DFT results

r2SCAN+rVV10 run on ordered Zr₀.₅Ti₀.₅Te₂ (P2/m) finished: lattice constant a = 6.642 Å, unit cell dimension b = 3.892 Å, cell parameter along the c axis = 6.750 Å [experiment: c = 6.55 Å (X-ray diffraction, on the paper's own axes)]
r2SCAN run on Ti₂FeIr₂PdAl₂ (P4̄m2) finished: lattice constant a = 4.213 Å, cell parameter along the c axis = 6.300 Å
r2SCAN run on Na₅CuO₂S (P4/mmm) finished: lattice constant a = 4.511 Å, cell parameter along the c axis = 8.108 Å [experiment: a = 4.55, c = 8.192 Å (diffraction)]
r2SCAN run on Cd2SnSiO6 (R3), Sb substituting for Sn, 1 in 4 finished: lattice constant a = 5.213 Å, cell parameter along the c axis = 15.00 Å, ⟨d_NN⟩ (dopant site, 6-fold coordination) = 2.017 Å, relative variation of the volume per atom = 1.307 %